With PBE, we obtain for InCuSe in Cmme (remark: without LO-TO splitting) a highest zone-center phonon of 312 cm-1.
With CHGNet 0.3.0 (machine-learned potential), we obtain for Pb2TiMoO6 in P4/mmm (remark: without LO-TO splitting) a highest zone-center phonon of 590 cm-1.
Calculations on a nanosheet of TaS2 (tantalum disulfide) with PET-MAD-S 1.6 (machine-learned potential) (remark: without LO-TO splitting) yield a highest zone-center phonon of 363 cm-1.
Calculations on HfNbTi2O8 in Cmm2 with SevenNet-0 (machine-learned potential) (remark: without LO-TO splitting) yield a highest zone-center phonon of 662 cm-1.
Calculations on NbTaTi6Si8 in Pmm2 with SevenNet-l3i5 (machine-learned potential) (remark: without LO-TO splitting) yield a highest zone-center phonon of 346 cm-1.
With PET-OMat-S (machine-learned potential), we obtain for Hf3TiN2 in Cc (remark: without LO-TO splitting) a highest zone-center phonon of 563 cm-1.
With MACE-MPA-0 (machine-learned potential), we obtain for AuAg4 in Ccce (remark: without LO-TO splitting) a highest zone-center phonon of 153 cm-1.
With MACE-MPA-0 (machine-learned potential), we obtain for Ga5SbSe4Te5 in Cm (remark: doubtful: it relaxed to a cell whose proportions differ from the given one's by over 8%; without LO-TO splitting) a highest zone-center phonon of 231 cm-1.
With PBE, we obtain for SnO2 (tin dioxide) in C2221 (remark: without LO-TO splitting) a highest zone-center phonon of 843 cm-1. In experiments on SnO2 (P42/mnm), the highest zone-centre phonon is 781 cm⁻¹ (Raman).
Calculations on Cd2SSe in R3m with r2SCAN (remark: without LO-TO splitting) yield a highest zone-center phonon of 263 cm-1.
Calculations on TiSi (titanium monosilicide) in Cmmm (+2.25% shear strain between [010] and [001]) with PBEsol (remark: without LO-TO splitting) yield a highest zone-center phonon of 365 cm-1.
With SevenNet-l3i5 (machine-learned potential), we obtain for NiGa2S2Se2 in C2 (remark: without LO-TO splitting) a highest zone-center phonon of 318 cm-1.
With PET-OMat-S (machine-learned potential), we obtain for YGa2N3 in P3m1 (remark: without LO-TO splitting) a highest zone-center phonon of 670 cm-1.
Calculations on CsPbI3 (cesium lead iodide) in Pm-3m (on the lattice of CsPbBr3) with CHGNet 0.3.0 (machine-learned potential) (remark: without LO-TO splitting) yield a highest zone-center phonon of 137 cm-1.
With MACE-MPA-0 (machine-learned potential), we obtain for Sr2TiRuO6 in I4/m (remark: without LO-TO splitting) a highest zone-center phonon of 697 cm-1.
Calculations on CuZn4As3 in P-6m2 with MACE-MPA-0 (machine-learned potential) (remark: doubtful: it relaxed to a cell whose proportions differ from the given one's by over 8%; without LO-TO splitting) yield a highest zone-center phonon of 190 cm-1.